36H-silicon carbide, +2.25% shear, axes [0001] and [11-20]; GFN1-xTB (tight binding); calculated min. direct gap 2.889 eV [experiment: unstrained SiC (3C, F-43m): smallest direct gap = 5.8 eV (X5v-X1c critical point transition, assigned with band calculation, reflectivity)]
rhombohedral Mg4HgS5 in R-3m, No. 166; r²SCAN; calculated min. direct gap 1.692 eV
rhombohedral BaCdSn2O6 in R32, No. 155; r²SCAN; calculated min. direct gap 1.494 eV
trigonal CsKSF6 in P312, No. 149; MS2; calculated min. direct gap 4.281 eV
rhombohedral InGa3N4 in R3m, No. 160; B3LYP; calculated min. direct gap 2.121 eV [experiment: InGa3N4 (alloy, P63mc): band gap = 2.55 eV (film, 105 nm, 295 K, optical transmission)]
triclinic C6H6Cl2N2O in P-1, No. 2; HSE06+D3; calculated min. direct gap 4.380 eV
rhombohedral InAl4P4As in R3m, No. 160; HSE12; calculated min. direct gap 3.127 eV
trigonal HgBe3S3Te in P3m1, No. 156; GGA-PBEsol; calculated min. direct gap 0.473 eV
delafossite copper gallium oxide in R-3m, No. 166, +1.5% [11-20] uniaxial strain, lateral dimensions fixed; HSE; calculated min. direct gap 3.703 eV; energy relative to the unstrained structure 1.651 meV/atom; σ_uniaxial (tensile > 0) 3.615 GPa [experiment: unstrained CuGaO2 (Pna21): band gap = 1.47 eV (powder, diffuse reflectance absorption edge)]
CdSn2ZnO4 in Imm2, on the lattice of MgSn2ZnO4; HSE06+D3; calculated min. direct gap 1.485 eV
SrLa2SnO6 in R-3; PBEsol+D3; calculated min. direct gap 4.123 eV
Pb2Hg4SSe5 in P3m1; SCAN (remark: doubtful: the gap is so narrow that the bands may be crossed or inverted); calculated min. direct gap 0.108 eV